Computed values

According to DFT-PBE, a free-standing 2D crystal of ordered MoS0.5Se1.5 (uniaxially strained by +0.8% along a shortest lattice vector) (remark: doubtful) has an EA of 3.87 eV.
At the DFT-PBEsol level, FeNbS4 (Cmmm) (remark: doubtful: it includes the strain energy of another functional's geometry) shows a heat of formation of -0.72 eV per atom.
According to Stillinger-Weber (force field), ordered Cd0.25Hg0.25Zn0.5Te (R3m) (+1.5% equibiaxial strain in (0001)) has an atomic volume of 31.5 A^3/atom.
According to DFT-PBEsol, Ga2AlN3 (P3m1) (+2.4% equibiaxial strain in (10-10)) has a calculated direct gap E_g,dir of 1.825 eV. In experiments on Ga2AlN3 (alloy, P63mc), the band gap is 4.09 eV (film, photoluminescence peak).
According to HSE03, a sheet of PbHgSe2 (-0.75% biaxial strain in its plane) has a calculated direct gap E_g,dir of 0.948 eV.
According to DFT-PBEsol, TiSi3O8 (C222) has a conduction-band effective mass of 3.32 m_0.
According to DFT-r2SCAN, magnesium metatitanate (MgTiO3) (R3m) has an atomic volume of 11.7 A^3/atom. Experiment gives MgTiO3 (R-3) a volume of 10.25 Å³/atom (diffraction).
At the EAM (force field) level, Fe5Co2PtNi2 (P4/mmm) (remark: doubtful: it relaxed to a cell whose proportions differ from the given one's by over 8%) shows an elastic stiffness coefficient c44 of 116.5 GPa and a Hill-averaged Poisson ratio of 0.338.
According to PET-OMAD-S+D3(BJ) (machine-learned potential), zirconium(IV) chloride (ZrCl4) (P2/c) has an atomic volume of 25.6 A^3/atom. In experiments on it, the volume is 27.82 Å³/atom (diffraction).
According to DFT-PBE, B1 silver(I) chloride has an atomic volume of 22.1 A^3/atom. Experimentally, AgCl (Fm-3m) has a volume of 21.33 Å³/atom (diffraction).
According to DFT-PBEsol, W2CrMoO12 (Imm2) has a heat of formation of -1.94 eV per atom.
According to DFT-PBEsol, LiPtAgGa (F-43m) (remark: without LO-TO splitting) has an ω_max(Γ) of 360 1/cm.
At the DFT-PBEsol level, ordered In0.5Al0.5As0.5Sb0.5 (Pmm2) shows an atomic volume of 29.2 A^3/atom.
According to optB88-vdW, TiSnS3Se (P3m1) has a DOS near E_F (about ±0.4 eV) of 0.464 states/eV per atom.
According to DFT-PBEsol, PtCoNi2Si4 (Pm) has a DOS near E_F (about ±0.2 eV) of 0.287 states/eV per atom.
According to DFT-PBEsol, PtNi3GeSi3 (Pm) (at 3 GPa) has a DOS near E_F (about ±0.2 eV) of 0.298 states/eV per atom.
According to DFT-PBE, Li2PbMgP2O8 (P-3) has a heat of formation of -2.34 eV per atom.
At the EAM (force field) level, hexagonal close-packed magnesium metal (+2.25% [11-20] uniaxial strain) shows an atomic volume of 23.0 A^3/atom. In the lab, unstrained Mg (P63/mmc) shows a volume of 23.79 Å³/atom (diffraction).
At the PW91 level, AuCrS2 (R3m) shows a calculated band-gap energy of 0.52 eV.
At the LDA+U level, Na2MnF6 (Fm-3m) shows a maximum spin magnetic moment on a single atom of 2.893 μ_B.
At the MACE-MPA-0 (machine-learned potential) level, Fe5Co2MnNi2 (P4/mmm) shows an atomic volume of 11.6 A^3/atom.
According to revPBE, CsVI3 (P63/mmc) (spins ferromagnetic) has a calculated band-gap energy of 0.69 eV.
According to PET-OMat-S (machine-learned potential), Ga4Al3N7 (R3m) has a bulk modulus K of 177 GPa.
According to EAM (force field), FeNi2 (I4/mmm) (+2.4% biaxial (001) strain at constant perpendicular cell length) has a strain energy of 19.10 meV atom⁻¹ and an average in-plane stress (σ_xx + σ_yy)/2 (tensile > 0) of 11.24 GPa.
At the DFT-PBEsol level, GeZrTi2O8 (Cmm2) shows a calculated direct gap E_g,dir of 1.577 eV.
At the r2SCAN+D3(BJ) level, defect chalcopyrite cadmium gallium telluride (+3.6% equibiaxial strain in (001)) shows a strain energy of 8.634 meV atom⁻¹ and an average in-plane stress (σ_xx + σ_yy)/2 (tensile > 0) of 1.136 GPa.
According to mBJ, ordered Sn0.75Si0.25O2 (C2/m) has a conduction-band effective mass of 0.29 m_0.
At the HSE06@PBE level, ordered AlP0.25As0.75 (Pmm2) (+3% equibiaxial strain in (001)) shows a calculated direct gap E_g,dir of 1.777 eV.
At the DFT-r2SCAN level, Si2GeP4 (P21/m) (+1.5% uniaxial strain along [001]) shows an atomic volume of 22.2 A^3/atom.
According to revTPSS, Li4Fe3NiO8 (R-3m) (-3.6% biaxial strain in the (0001) plane) has a DOS near E_F (about ±0.4 eV) of 0.390 states/eV per atom, a spin polarisation in the vicinity of the Fermi level of -43.93 % and a maximum spin magnetic moment on a single atom of 1.246 μ_B.
According to MS2, alpha-Ta2C (P-3m1) (+2% biaxial strain in the (0001) plane, other dimensions held) has a DOS near E_F (about ±0.2 eV) of 0.242 states/eV per atom, a mean Fermi velocity ⟨v_F⟩ of 4.179 10⁵ m/s, a strain energy of 21.43 meV atom⁻¹ and an average in-plane stress (σ_xx + σ_yy)/2 (tensile > 0) of 12.25 GPa.
According to PET-OMat-S (machine-learned potential), PdCu2AuSn2 (I4mm) (remark: without LO-TO splitting) has an ω_max(Γ) of 182 1/cm.